crystal & symmetry & case & experiment & functional & calculated band gap [eV] \\
\hline
MgZn3O4 & R-3m & at 4 GPa & MgZn3O4 (alloy, P63mc): band gap 3.83 eV (film, optical absorption) & HSE & 3.49 \\
Ag2ZnSiS4 & I-4 & +0.8% uniaxial strain along [110] & unstrained Ag2ZnSiS4 (Pc): optical gap 3.28 eV & HSE & 2.78 \\
cubic Ag$_{3}$Ga & Pm$\bar{3}$m, no. 221 & +0.8% equibiaxial strain in (111) & - & HSE & 0.00 \\
K4Pd2S3O3 & Cm & - & - & HSE & 1.71 \\
trigonal CdBeSSe & P3m1, no. 156 & - & - & HISS & 2.29 \\
baddeleyite-type TaNO & - & - & band gap 2.5 eV & DD-r2SCANH & 3.24 \\
rhombohedral ordered In$_{0.5}$Al$_{0.5}$N & R$\bar{3}$m, no. 166 & P = 3 GPa & In0.5Al0.5N (alloy, wurtzite, P63mc): optical gap 2.56 eV (film, sputtered on sapphire, degenerate n-type 10^20-10^21 cm-3, Burstein-Moss shifted) & TASK & 3.15 \\
trigonal Cs$_{3}$RbNa$_{2}$As$_{2}$ & P3m1, no. 156 & same cell size and shape as Cs$_{3}$RbNa$_{2}$P$_{2}$ & - & GGA-PBEsol & 0.38 \\